Calculated properties

Compound	Space group	Theory	Remark	Result	experiment
Ag2CaLi2P2	R-3m, No. 166	PET-OMat-S (machine-learned potential)	-	elastic stiffness constant C44 22.29 GPa; polycrystalline Poisson's ratio ν (Hill average) 0.274; isotropic aggregate V_P 4.633 km s⁻¹; polycrystalline transverse sound velocity 2.586 km s⁻¹; θ_D from the mean sound velocity 328.7 K	-
MgAl2S4	I-42m	DFT-HSE06	-	elastic stiffness constant C44 25.32 GPa; polycrystalline Poisson's ratio ν (Hill average) 0.283	-
ZrCaP	P4/nmm, No. 129	PET-OMAD-S (machine-learned potential)	-	elastic stiffness constant C44 48.56 GPa; polycrystalline Poisson's ratio ν (Hill average) 0.260; isotropic aggregate V_P 5.282 km s⁻¹; polycrystalline transverse sound velocity 3.007 km s⁻¹; θ_D from the mean sound velocity 359.3 K	-
CuBaAs	P-6m2, No. 187	PET-MAD-S 1.6 (machine-learned potential)	-	elastic stiffness constant C44 28.65 GPa; polycrystalline Poisson's ratio ν (Hill average) 0.241; isotropic aggregate V_P 4.056 km s⁻¹; polycrystalline transverse sound velocity 2.370 km s⁻¹; θ_D from the mean sound velocity 267.0 K	-
CrLiSe2	R-3m, No. 166	DFT-PBEsol	-	elastic stiffness constant C44 26.87 GPa; largest atomic spin magnetic moment 2.934 μ_B; polycrystalline Poisson's ratio ν (Hill average) 0.251; isotropic aggregate V_P 4.444 km s⁻¹; polycrystalline transverse sound velocity 2.562 km s⁻¹; θ_D from the mean sound velocity 324.2 K	-
Ni7Fe6Mn	P4/mmm, No. 123	SevenNet-l3i5 (machine-learned potential)	-	elastic stiffness constant C44 122.1 GPa; polycrystalline Poisson's ratio ν (Hill average) 0.361	-
IrTiGe	P-6m2, No. 187	MACE-MPA-0 (machine-learned potential)	-	elastic stiffness constant C44 47.67 GPa; polycrystalline Poisson's ratio ν (Hill average) 0.349; isotropic aggregate V_P 5.028 km s⁻¹; polycrystalline transverse sound velocity 2.421 km s⁻¹; θ_D from the mean sound velocity 327.6 K	IrTiGe (Pnma): Debye temperature = 399 K (polycrystal, calorimetric, T^3 term of low-temperature specific heat)
Mn2ZrP2	I4/mmm, No. 139	MACE-MPA-0 (machine-learned potential)	doubtful: it relaxed to a cell whose proportions differ from the given one's by over 8%	elastic stiffness constant C44 92.29 GPa; polycrystalline Poisson's ratio ν (Hill average) 0.277; isotropic aggregate V_P 6.392 km s⁻¹; polycrystalline transverse sound velocity 3.549 km s⁻¹; θ_D from the mean sound velocity 497.0 K	-